GGA-PBEsol run on monoclinic HfNiGeSi [No. 6] finished: V/N = 15.3 A^3/atom
SevenNet-0 (machine-learned potential) run on trigonal PbSn2C3 [No. 156] finished: V/N = 17.1 A^3/atom
MS2 run on HfZrSe4 [I-4m2] finished: V/N = 26.4 A^3/atom
SevenNet-l3i5 (machine-learned potential) run on hexagonal yttrium oxide [No. 164] finished: V/N = 13.9 A^3/atom [experiment: Y2O3 (Ia-3): volume = 14.81 Å³/atom (diffraction)]